First-principles data

We ran GGA-PBEsol on Sb substituting for Zn in CuZnSTe (R3m) (25% Sb) and found that its near-Fermi-level density of states (DOS, window half-width ≈ 0.4 eV) is 0.404 states/eV per atom.

When the (11-20) surface plane of hexagonal Tl3Br2I (P-6m2) (4.5 Å thick) is calculated with r²SCAN (remark: doubtful: it includes the strain energy of another functional's geometry), the surface formation energy is 0.12 J/m2.

When a neutral P monovacancy (site 2 of 3) in monoclinic Ga2PAs (Pm) (pure-element reservoirs, 24-atom supercell) is calculated with r²SCAN, the ΔEf is 3.56 eV.

When the (110) surface of HfSnS4 (Imma) (5.1 Å film) is calculated with HSE06@PBE, the calculated min. direct gap is 2.215 eV.

We ran GGA-PBEsol on β-nickel monoaluminide and found that its near-Fermi-level density of states (DOS, window half-width ≈ 0.4 eV) is 0.431 states/eV per atom.

We ran r²SCAN on the (11-20) surface plane of rhombohedral Al4AsSb3 (R3m) (4.3 Å thick) and found that its surface formation energy is 0.53 J/m2.

We ran LAK on cubic rubidium fluoride (Fm-3m) and found that its calculated energy band gap is 6.58 eV. When it is measured, the band gap is 10.3 eV (NaCl structure).

When monoclinic ZnCd2MgS4 (Pm) ((001) biaxial strain ε = -1.2% (a {10-10} plane of the underlying hexagonal structure)) is calculated with r2SCAN0, the calculated largest gap near EF is 3.846 eV and the calculated energy of the lowest unoccupied state relative to the highest occupied state is 3.846 eV.

When Bi substituting for Re in orthorhombic ReMoS2Te2 (Imm2) (substituted fraction x = 1/4) is calculated with r²SCAN, the substitution energy E_sub is 2.22 eV.

We ran r²SCAN on the (010) surface plane of monoclinic TiSc2SiO7 (Cm) (13.0 Å thick) and found that its electron affinity (EA) is 2.22 eV.

We ran HSE06@PBE on the (010) surface plane of monoclinic Al4P3As (Cm) (5.9 Å thick) and found that its calculated energy band gap is 1.09 eV.

We ran PBE+D3(BJ) on a nanosheet of rhombohedral Bi2SSe2 (R-3m) (N = 3 layers) and found that its calculated energy band gap is 0.40 eV.

When the (110) surface plane of stishovite (silica) (P4_2/mnm) (9.0 Å thick) is calculated with HSE, the calculated min. direct gap is 5.228 eV. When bulk SiO2 (P42/mnm) is measured, the optical gap is 8.75 eV (single crystal, 290 K, optical absorption threshold).

When a neutral Mg-on-Cr antisite in spinel magnesium chromite (pure-element reservoirs, 28-atom supercell) is calculated with GGA-PBE (remark: not the ground state), the ΔEf is -1.46 eV.

We ran SevenNet-l3i5 (machine-learned potential) on a neutral Te-on-Se antisite (site 2 of 2) in Cd2SeTe (P2) (24-atom cell, from the pure elements) and found that its ΔEf is 0.34 eV.

We ran HSE06@PBE on a nanosheet of Sn3GeS4Se4 (remark: doubtful) and found that its ionisation energy is 6.43 eV.

When CoCuAl3 (P3m1) is calculated with GGA-PBEsol, the near-Fermi-level density of states (DOS, window half-width ≈ 0.2 eV) is 0.273 states/eV per atom.

When the (10-10) surface plane of trigonal Mg6S3Te2Se (P31m) (12.8 Å thick) is calculated with HSE06@PBE, the ionisation energy is 6.48 eV.

We ran r²SCAN on rhombohedral WTi7C4 (R3m) and found that its near-Fermi-level density of states (DOS, window half-width ≈ 0.4 eV) is 0.584 states/eV per atom.

When tetragonal Zn2SiGeP4 (I-4) is calculated with LDA, the compression modulus is 94 GPa.

We ran WC on the (110) surface plane of tetragonal InAu (P4/mmm) (13.0 Å thick) (remark: doubtful: it includes the strain energy of another functional's geometry) and found that its surface formation energy is 0.46 J/m2.

When Cd2HgZnS4 (Amm2) is calculated with SevenNet-l3i5 (machine-learned potential), the volume is 24.8 Å3/atom.

We ran GGA-PBEsol on trigonal CoMnS2 (P-3m1) and found that its near-Fermi-level density of states (DOS, window half-width ≈ 0.2 eV) is 0.560 states/eV per atom, its spin polarization around the Fermi energy is 11.99 % and its highest spin moment of any atom is 2.474 Bohr magnetons.

We ran GGA-PBE on a neutral Ge monovacancy in orthorhombic Ta2SiGe (Imm2) (32 atoms/cell) and found that its near-Fermi-level density of states (DOS, window half-width ≈ 0.4 eV) is 0.506 states/eV per atom.

When hexagonal PbHgNi2 (P-6m2) is calculated with PET-OMat-S (machine-learned potential), the GH is 34.89 GPa, the aggregate Young's modulus Y (VRH) is 93.06 GPa, the c11 is 152.6 GPa, the c12 is 76.95 GPa, the c13 is 58.17 GPa and the c33 is 149.5 GPa.

We ran HSE06@PBE on rhombohedral WIn6O12 (R-3) and found that its calculated energy band gap is 3.27 eV.

When the (11-20) surface plane of hexagonal chromium nitride (P-6m2) (9.4 Å thick) is calculated with GGA-PBE, the avg. NN distance rNN is 1.971 Å, the film thickness t from the outermost nuclear positions is 7.988 Å and the closest atom–atom distance is 1.889 Å.

We ran PBE+D3(BJ) on the (100) surface plane of tetragonal AlGa2AsSb2 (I-4m2) (10.7 Å thick) (remark: doubtful: it includes the strain energy of another functional's geometry) and found that its surface formation energy is 0.59 J/m2.

When the (100) surface plane of tetragonal Fe2YSi2 (I4/mmm) (5.9 Å thick) is calculated with GGA-PBEsol (remark: doubtful), the workfunction is 4.37 eV.

When a nanosheet of chromium sulfide bromide is calculated with GGA-PBEsol, the a-axis length is 3.488 Å, the b-axis length is 4.666 Å, the avg. NN distance rNN is 2.401 Å, the thickness excluding van der Waals radii is 5.596 Å and the mean nearest-neighbour (NN) distance of sulfur for a coordination number of 4 is 2.367 Å.

We ran PBE+D3(BJ) on a sheet of Zr2Se3S (Cm) (1 layer) and found that its avg. NN distance rNN is 2.618 Å, its thickness excluding van der Waals radii is 3.226 Å, its a-axis length is 3.726 Å and its b-axis length is 6.437 Å.

When the (110) surface plane of chalcopyrite cadmium tin arsenide (I-42d) (4.3 Å thick) is calculated with GGA-PBEsol, the electron affinity (EA) is 4.23 eV. Measurements on CdSnAs2 (I-42d) find an electron affinity of 4.9 eV.